Computed values

orthorhombic CaO3Pb by G0W0 with the Wannier-Mott model (from r2SCAN) -> G0W0-BSE energy of the first direct exciton 1.78 eV
trigonal HfTe8V6 (space group P-3m1, trigonal) by HSE -> theoretical E_g^dir 1.00 eV, theoretical E_g (with SOC) 0.65 eV
tetragonal Cu4O5Pt (space group P42/m, tetragonal) by r2SCAN+U+rVV10 -> heat of formation -0.78 eV/atom
monoclinic Fe2O5P (space group C2/c, monoclinic) by HSE -> heat of formation -2.06 eV/atom
LiAlH4 (space group Pnc2) by r2SCANh -> cell volume per atom 8.3 Å³ per atom; vs experimental value: LiAlH4 (P21/c): volume = 11.47 Å³/atom (diffraction)
trigonal BiIr2O6 (space group P-31m, trigonal) by r²SCAN -> net magnetization per magnetic atom after relaxation of the spin directions 0.00 Bohr magnetons
BaGe2 (space group P-3m1) by r²SCAN -> mass density 5.60 g/cm^3, E_coh 3.87 eV/atom, total DOS at the Fermi energy 0.097 per eV per atom; vs experimental value: BaGe2 (orthorhombic BaSi2 type, Pnma): density = 5.14 g/cm³
Sr3La2Sb4 (space group P41212) by r²SCAN -> cell volume per atom 35.1 Å³ per atom
Sr7V8O24 (space group Pm-3m) by r²SCAN -> cell volume per atom 11.4 Å³ per atom
orthorhombic BLaNi (space group Pnma, orthorhombic) by r²SCAN -> magnetic moment per atom 0.00 μB/atom
monoclinic Cl6Fe2Ni (space group C2/c, monoclinic) by r2SCAN+U+rVV10 -> mass density 3.17 g/cm^3, energy relative to the most stable decomposition products 106 meV atom⁻¹
tetragonal Ba2S5W (space group I4mm, tetragonal) by r²SCAN -> heat of formation -1.53 eV/atom
rhombohedral Al2O4V (space group R-3m, rhombohedral) by r2SCAN+U -> highest magnetic moment on any atom 2.15 Bohr magnetons, magnetization 0.00 T, magnitude of the spin polarization at the Fermi level 0.00 %, energy advantage of parallel spin alignment over the best alternative arrangement -165 meV per magnetic atom
tetragonal CaFeNiP2 (space group I-4m2, tetragonal) by r²SCAN -> highest magnetic moment on any atom 2.18 Bohr magnetons, magnetization 0.00 T, magnitude of the spin polarization at the Fermi level 0.00 %, energy advantage of parallel spin alignment over the best alternative arrangement -78 meV per magnetic atom
orthorhombic Ba8CdMgMo2O24Ru2Sc2 (space group Pmm2, orthorhombic) by r2SCAN+U+rVV10 -> highest magnetic moment on any atom 1.52 Bohr magnetons, magnetization 0.00 T, energy advantage of parallel spin alignment over the best alternative arrangement -29 meV per magnetic atom
orthorhombic AlNiZn2 (space group Cmcm, orthorhombic) by r²SCAN -> mass density 6.86 g/cm^3, energy relative to the most stable decomposition products 52 meV atom⁻¹, E_coh 3.10 eV/atom, total DOS at the Fermi energy 0.30 per eV per atom
Cd2PbAs2 (space group P-3m1), (0001) surface by r2SCAN+rVV10 -> surface energy 0.57 J/m^2
tetragonal Sb3SnZr2 (space group P-4m2, tetragonal) by r²SCAN -> magnetic moment per atom 0.00 μB/atom
cubic As3Co2Ta (space group Pn-3m, cubic) by r2SCAN+rVV10 -> cell volume per atom 15.4 Å³ per atom
tetragonal AuRh3Y2Zn2 (space group P4/mmm, tetragonal) by r2SCAN+rVV10 -> magnetic moment per atom 0.00 μB/atom
tetragonal N4Ti4V (space group I4/m, tetragonal), compare: mixture by LDA -> V_0 (LDA) 9.75 Å³ per atom, formation energy in the local density approximation -1.916 eV/atom, highest LDA on-site magnetic moment 0.00 Bohr magnetons
cubic Hg3InLi3Sb4 (space group P-43m, cubic) by r2SCAN+rVV10 -> magnetic moment per atom 0.00 μB/atom
Ga2MoO6 (space group P-1) by the learned potential PET-MAD, at its own relaxed structure and not DFT's -> V_0 (MLIP-relaxed structure) 11.59 Å³ per atom, MLFF-predicted E_form after MLFF relaxation -2.022 eV/atom, ΔE_MLIP vs. competing phases (all phases MLIP-relaxed) 57 meV atom⁻¹
monoclinic CoNa2NiO4 (space group P2/c, monoclinic) by r²SCAN -> highest magnetic moment on any atom 0.90 Bohr magnetons, magnetization 0.00 T, energy advantage of parallel spin alignment over the best alternative arrangement -4 meV per magnetic atom